DFT results

r²SCAN gives Sc3TaFe8 (space group R3m, No. 160) an E_f of -0.2 eV atom⁻¹.
Measurements on TlCu2Se2 (I4/mmm) find a formation enthalpy of -118.6 kJ/mol, or -0.2459 eV/atom (298 K, EMF of cells with a Cu+ solid electrolyte). r²SCAN gives TlCu2Se2 (space group I4/mmm, No. 139) an E_f of -0.3 eV atom⁻¹.
r2SCAN+U gives TlPuCl5 (space group C2/c, No. 15) an E_f of -1.8 eV atom⁻¹.
r²SCAN predicts that La2NiPt4Si3 (space group P-4m2, No. 115) has an E_f of -1.1 eV atom⁻¹.
r²SCAN predicts that SrGa2P2 (space group P6_3/mmc, No. 194) has an E_f of -0.8 eV atom⁻¹.
r2SCAN+rVV10 gives C12H14N4O3 (space group P-1) an E_f of -0.2 eV atom⁻¹.
r²SCAN predicts that Ca2Ag3RuO6 (space group C2/m) has an E_f of -1.5 eV atom⁻¹.
r²SCAN gives Rh4AgZn5 (space group P4/mmm, No. 123) an E_f of -0.4 eV atom⁻¹.